Calculated properties

When Co<sub>3</sub>NiCu (#44) is calculated with PET-OMat-S (machine-learned potential), the mean atomic volume is 11.0 Å3/atom.
When BaZrO<sub>3</sub> (#123) (under +1.5% of biaxial strain in the (001) plane) is calculated with HSE06, the computed max. energy gap near E<sub>F</sub> is 4.485 eV and the computed highest occupied to lowest unoccupied eigenvalue gap is 4.485 eV. In experiments on unstrained BaZrO3 (Pm-3m), the band gap is 4.93 eV (powder, diffuse reflectance).